Task: estimate the hybrid DFT (HSE06) result for KAg₃ZrSe₂S₂ (Cmm2, #35) ((001)-plane biaxial strain: +1%).
Answer: average volume per atom 29.3 Å³/atom

Q: What does DFT (PBEsol) give for Mn4CoPtNi4 (P4/m) (+1% biaxial strain in the (001) plane) (remark: not the ground state)?
A: The average volume per atom is 11.7 Å³/atom.

Task: estimate the DFT (r2SCAN) result for MnIr₃ (Pm3̄m, #221).
Answer: average volume per atom 13.9 Å³/atom

Task: estimate the AM05 result for Na₂H₂Te (C2/c, #15).
Answer: average volume per atom 20.1 Å³/atom

Task: estimate the DFT (LDA) result for HfTiN (P4/nmm, #129).
Answer: average volume per atom 13.1 Å³/atom

Task: estimate the SevenNet-0 (machine-learned potential) result for Ba₅Sb₂OSe (P4/mmm, #123).
Answer: average volume per atom 38.6 Å³/atom

Q: What does r²SCAN+D3(BJ) give for Hf₃Br₂Cl₄ (P3m1, #156)?
A: The average volume per atom is 22.2 Å³/atom.

Task: estimate the WC result for NbNi₂Si₂ (I4/mmm, #139).
Answer: average volume per atom 12.8 Å³/atom

Q: What does DFT (r2SCAN) give for MnFe₃PtNi₃ (Imm2, #44)?
A: The average volume per atom is 12.2 Å³/atom.

Q: What does SevenNet-l3i5 (machine-learned potential) give for Ca₃SnF₂ (Cmcm, #63) (under 1.5 GPa)?
A: The average volume per atom is 22.1 Å³/atom.

Q: What does rev-vdW-DF2 give for MoOBr2 (C2/m) (+3.6% biaxial strain in the (100) plane)?
A: The average volume per atom is 22.4 Å³/atom.

Q: What does PET-OMAD-S (machine-learned potential) give for Cd₄Sn₂S₃Te₃ (P3m1, #156)?
A: The average volume per atom is 24.3 Å³/atom.

Q: What does DFT (r2SCAN) give for Y₆ScInN₈ (P2/m, #10) (under uniaxial strain of -1.6% in the [100] direction)?
A: The average volume per atom is 13.9 Å³/atom.

Task: estimate the DFT (PBEsol) result for ZrBi2Sb (Cmc21).
Answer: average volume per atom 26.1 Å³/atom

Q: What does DFT (PBEsol) give for Co2Ag2CuNi (C2/m)?
A: The average volume per atom is 12.7 Å³/atom.

Task: estimate the PET-OMat-S (machine-learned potential) result for Fe2P2O7 (P21/c).
Answer: average volume per atom 11.5 Å³/atom
In the lab, Fe2P2O7 (P21/c) shows a volume of 10.37 Å³/atom (296 K, diffraction).